{"compound": "orthorhombic La₂O₇Ti₂", "space_group": "Cmc2₁", "system": "(001) plane strained biaxially by -2.25%", "method": "PET-OMat-S (machine-learned potential)", "energy relative to the unstrained cell [meV/atom]": 8.865, "mean in-plane stress, positive in tension [GPa]": -4.847}
{"compound": "AuMn", "space_group": "C2/m", "system": "(100) plane strained biaxially by -1.5%", "method": "DFT-PBEsol", "lattice constant a [Å]": 4.894, "lattice constant b [Å]": 2.889, "density [g/cm³]": 13.66, "mean distance to the nearest neighbour [Å]": 2.718, "shortest distance from Au to its first shell of neighbours [Å]": 2.718, "longest distance from Au to its first shell of neighbours [Å]": 2.889}
{"compound": "Al₂Pt", "space_group": "I4/mmm", "system": "(001) plane strained biaxially by -1%", "method": "PET-OMat-S (machine-learned potential)", "remark": "without LO-TO splitting", "highest zone-center phonon frequency [cm-1]": 425}
{"compound": "F₄ISb", "space_group": "P4/nmm", "method": "PBE+D3(BJ)", "formation energy [eV/atom]": -1.58}
{"compound": "In2PSb", "space_group": "R3m", "system": "+0.8% biaxial strain in the (11-20) plane", "method": "DFT-PBEsol", "strain normal to the (11-20) plane [%]": -0.593}
{"compound": "Hf₂N₅Nb₃", "space_group": "R3̄m", "system": "20 GPa", "method": "DFT (r2SCAN)", "volume [Å³/atom]": 10.5}
{"compound": "W4S5Se3", "space_group": "Pm", "system": "Pm order with 45% unlike pairs", "method": "PET-OMat-S (machine-learned potential)", "remark": "doubtful: it includes the strain energy of another functional's geometry", "formation energy [eV/atom]": -0.69}
{"compound": "CoRuSi₂", "space_group": "P2₁", "system": "(001) in-plane biaxial strain of -3%, no out-of-plane cell relaxation", "method": "DFT-PBEsol", "net magnetic moment [μB/atom]": 0.00}
{"compound": "TiTaN2", "space_group": "P4/mmm", "method": "AM05", "volume [Å³/atom]": 9.9}
{"compound": "CaF₆InLi", "space_group": "P3̄1c", "system": "lattice fixed to that of LiCaGaF₆", "method": "DFT-PBE", "lowest optical phonon at the zone centre (negative if imaginary) [cm⁻¹]": 84.48, "mean electronic relative permittivity": 2.247, "long-wavelength refractive index (mean over directions)": 1.499, "birefringence (extraordinary less ordinary index)": -0.013}
{"compound": "tetragonal GeS2", "space_group": "I-42d", "method": "DFT (LDA)", "density [g/cm³]": 3.439, "mean distance to the nearest neighbour [Å]": 2.218, "lattice constant a [Å]": 5.368, "lattice constant c [Å]": 9.166, "mean distance from the Ge site to its 4 nearest neighbours [Å]": 2.218, "experimental value": "a = 5.48, c = 9.143 Å (diffraction); GeS2 (orthorhombic, Fdd2): density 2.94 g/cm³ (single crystal)"}
{"compound": "Li4Au2AlPb", "space_group": "R3m", "method": "PET-OMAD-S (machine-learned potential)", "remark": "without LO-TO splitting", "highest zone-center phonon frequency [cm-1]": 377}
{"compound": "GaN₂Sb", "space_group": "P3m1", "method": "DFT-PBEsol", "remark": "doubtful: it includes the strain energy of another functional's geometry", "formation energy [eV/atom]": 0.22}
{"compound": "Ba₂O₉SrZr₃", "space_group": "P3̄m1", "method": "rigid-ion Morse (force field)", "elastic constant C44 [GPa]": 126.6, "Poisson's ratio (Hill average)": 0.261, "longitudinal speed of sound in a polycrystal [km/s]": 7.337, "transverse speed of sound in a polycrystal [km/s]": 4.171, "elastic Debye temperature [K]": 564.2}
{"compound": "orthorhombic BaO₃Pb", "method": "DFT (r2SCAN)", "longest distance from Pb to its first shell of neighbours [Å]": 2.177}
{"compound": "N₂NbTi", "space_group": "C2", "system": "lattice fixed to that of HfTiN₂", "method": "DFT-PBE", "density of states within about 0.4 eV of the Fermi level [states/eV per atom]": 0.468}
{"compound": "CuNiTi₂", "space_group": "P2₁/m", "system": "uniaxially strained by +0.75% along [001]", "method": "DFT (r2SCAN)", "calculated band gap [eV]": 0.00}
{"compound": "orthorhombic tridymite (O₂Si)", "space_group": "C222₁", "system": "(001) plane strained biaxially by -1.2%", "method": "PET-MAD-S 1.6 (machine-learned potential)", "energy relative to the unstrained cell [meV/atom]": 1.346, "mean in-plane stress, positive in tension [GPa]": -1.035}
{"compound": "ordered In₀.₂Ga₀.₆Al₀.₂N", "space_group": "P1", "system": "P1 configuration, 80% heteroatomic pairs", "method": "DFT (LDA)", "hole mass (harmonic mean over directions) [m_e]": 0.397}
{"compound": "CsHgSe₃Y", "space_group": "Cmcm", "system": "(001) plane strained biaxially by -1%", "method": "DFT (r2SCAN)", "lattice constant a [Å]": 4.230, "lattice constant b [Å]": 15.99, "lattice constant c [Å]": 11.15, "density [g/cm³]": 5.805, "mean distance to the nearest neighbour [Å]": 2.845, "shortest distance from Hg to its first shell of neighbours [Å]": 2.602, "experimental value": "CsHgSe3Y (Cmcm): a = 4.223, b = 15.839, c = 10.997 Å (153 K, diffraction, on the paper's own axes); unstrained CsHgSe3Y (orthorhombic, Cmcm): density 5.954 g/cm³ (single crystal, 153 K, calculated from X-ray cell)"}
{"compound": "LiMg", "space_group": "P4/mmm", "method": "PET-OMAD-S (machine-learned potential)", "remark": "doubtful", "shear modulus (Hill average) [GPa]": 15.40, "Young's modulus (Hill average) [GPa]": 38.39, "elastic constant C11 [GPa]": 33.41, "elastic constant C12 [GPa]": 21.12, "elastic constant C13 [GPa]": 21.06, "elastic constant C33 [GPa]": 33.75}
{"compound": "Ba₂ISb", "space_group": "P3m1", "method": "DFT-PBEsol", "remark": "doubtful", "hole mass (harmonic mean over directions) [m_e]": 1.340}
{"compound": "C₂HfSi", "space_group": "P6₃mc", "method": "PET-OMat-S (machine-learned potential)", "lowest optical phonon at the zone centre (negative if imaginary) [cm⁻¹]": 35.02}
{"compound": "MoS₂", "system": "isolated sheet, biaxial in-plane strain ε = +1.5%", "method": "rev-vdW-DF2", "electron affinity [eV]": 4.49}
{"compound": "AlO₃Sc", "space_group": "Cm", "system": "uniaxially strained by -0.8% along [100]", "method": "rigid-ion Morse (force field)", "energy relative to the unstrained cell [meV/atom]": 0.320, "uniaxial stress, positive in tension [GPa]": -1.210}
{"compound": "SiGe", "space_group": "P-3m1", "method": "hybrid DFT (HSE06)", "remark": "doubtful: the step to a band edge, which was taken from another method's bands, may not hold here", "calculated band gap [eV]": 0.76, "experimental value": "Si0.5Ge0.5 (alloy, amorphous): optical gap 1.43 eV (film, hydrogenated a-Si,Ge:H, about 50 at.% Ge, magnetron sputtered, Tauc plot)"}
{"compound": "Hf2Au", "space_group": "I4/mmm", "system": "on the lattice of Hf2Cu", "method": "DFT-PBE", "calculated band gap [eV]": 0.00}
{"compound": "defect pyrochlore AgO₃Ta", "system": "(110) plane strained biaxially by +2.4%", "method": "DFT-PBE", "energy relative to the unstrained cell [meV/atom]": 11.89, "mean in-plane stress, positive in tension [GPa]": 5.354}
{"compound": "orthorhombic ZnSiN2", "space_group": "Pna21", "system": "-1.5% uniaxial strain along [100]", "method": "DFT-PBEsol", "mean electron effective mass [m_e]": 0.34}
{"compound": "CoMoRe₆", "space_group": "P6̄m2", "system": "(112̄0) plane strained biaxially by +1%", "method": "DFT-PBEsol", "calculated band gap [eV]": 0.00}
{"compound": "Pt₇Si₄", "space_group": "P6̄m2", "method": "WC", "density of states within about 0.4 eV of the Fermi level [states/eV per atom]": 0.397}
{"compound": "HfS₆Zr₂", "system": "isolated sheet, in-plane uniaxial ε = +3%, ⊥ shortest lattice translation, other dimensions kept constant", "method": "DFT-PBEsol", "electron affinity [eV]": 5.26}